* scheelite-type CaMoO4 (space group I41/a, #88): HSE06 with spin-orbit coupling where it matters, over all directions mean electron mass 2.60 m_e
* ZrMo2O8 (space group C2/c): DFT-r2SCAN volume 13.1 Å³/atom; vs lab value: volume = 13.00 Å³/atom (diffraction)
* Sc2SbTe (space group P63/mmc, #194): r²SCAN+rVV10 density 5.58 g/cm³, energy above competing phases -15 meV/atom, cohesive energy 4.72 eV/atom, states at Fermi level 0.61 per eV per atom
* (01-15)-oriented In2SnBr6 surface (space group R3, #146): r²SCAN+rVV10 surface energy 0.24 J/m2
* K2SnO3 (space group Pnma, #62): DFT-r2SCAN volume 17.4 Å³/atom; vs lab value: volume = 17.66 Å³/atom (diffraction)
* Ba6SrZr(BO3)6 (space group R-3, #148): DFT-HSE06 calculated band gap 5.93 eV
* AgTe3 (space group Im-3m, #229): r²SCAN+rVV10 calculated band gap 0.00 eV; vs lab value: AgTe3 (phase not stated): band gap = 0 eV (a metal, no gap)
* LiCl (space group P63mc): RPA on RPBE's orbitals, for r²SCAN+rVV10's lowest face surface energy by the RPA 0.30 J/m²